Calculated properties

trigonal Ga<sub>2</sub>BAl<sub>3</sub>N<sub>6</sub> (space group P31m), neutral Al-on-Ga antisite, 36-atom supercell by HSE06 hybrid DFT => calculated largest energy gap near the Fermi level 4.931 eV, calculated electronic gap between occupied and empty levels 4.931 eV
marcasite-type RuSb<sub>2</sub> (space group Pnnm) by PET-MAD-S 1.6 (machine-learned potential) => formation energy -0.3 eV per atom [observed: formation enthalpy -50.4 kJ/mol (give or take 0.016, by direct synthesis calorimetry)]
monoclinic Ge<sub>2</sub>Si<sub>3</sub> (space group C2/m), (001)-oriented surface, 5.3 Å layer with hydrogen surface passivation by HSE06@PBE => IP 5.9 eV
orthorhombic scandium aluminum nitride (Sc<sub>3</sub>Al<sub>2</sub>N<sub>5</sub>) (space group Immm), (010)-oriented surface, 4.4 Å slab by r2SCAN meta-GGA => EA 2.3 eV